DFT results

PBE0-1/3 predicts that trigonal BeCd₅Te₆ (P3m1, No. 156) (biaxially strained by +2.4% in the (112̄0) plane) has a theoretical min. direct gap of 2.559 eV.
MACE-MPA-0 (machine-learned potential) predicts that trigonal La₆O₆SeS₂ (P3̄1m, No. 162) (fixed Yb₆O₆SeS₂ cell) (remark: doubtful: it relaxed to a cell whose proportions differ from the given one's by over 8%) has an elastic stiffness constant C44 of 59.36 GPa, a VRH Poisson's ratio of 0.348, a polycrystalline longitudinal sound velocity of 5.721 km s⁻¹, an isotropic aggregate V_S of 2.761 km s⁻¹ and a Debye temperature derived from elastic moduli of 350.2 K.
optB88-vdW predicts that rhombohedral Ca₂N (R3̄m, No. 166) has a density of states within about 0.2 eV of the Fermi energy of 0.299 states/eV per atom and a mean magnitude of the group velocity on the Fermi surface of 4.609 10⁵ m/s.
r2SCAN predicts that O3-NaNiO₂ (R3̄m, No. 166) has a mean atomic volume of 9.7 Å3/atom. In experiments on NaNiO2 (C2/m), the volume is 9.98 Å³/atom (diffraction).